orthorhombic Fe$_{2}$K$_{2}$O$_{4}$Rb (Fdd2, orthorhombic) by PBE+U → magnetic moment 1.00 μB/atom
Ba2FeTaO6 (P4/mmm), +3% biaxial strain in the (001) plane, other dimensions held by PBE (remark: not the ground state) → magnetic moment 0.45 μB/atom
CaCu5-type LaCo5 (P6/mmm), +1.2% biaxial strain in the (11-20) plane by PBEsol → magnetic moment 1.13 μB/atom; vs experimental value: unstrained LaCo5 (P6/mmm): saturation moment per atom 1.41 μB (4.2 K, magnetization)
L12 FePt$_{3}$ (Pm$\bar{3}$m, cubic) by PBEsol (remark: not the ground state) → magnetic moment 1.03 μB/atom; vs experimental value: Fe0.25Pt0.75 (alloy, Fm-3m): saturation moment per atom 0.94 μB (4.2 K, magnetization)
monoclinic AgLiMn$_{2}$O$_{4}$ (P2/m, monoclinic), spins alternating (100) planes by PBE → magnetic moment 0.00 μB/atom
orthorhombic GeNdSi (Imma, orthorhombic), -4.5% biaxial strain in the (001) plane by LDA → magnetic moment 1.14 μB/atom
Fe3AlSi (Pm-3m) by PBE → magnetic moment 0.98 μB/atom
rhombohedral Mn$_{3}$O$_{6}$Se (R3, rhombohedral) by LAK → magnetic moment 0.70 μB/atom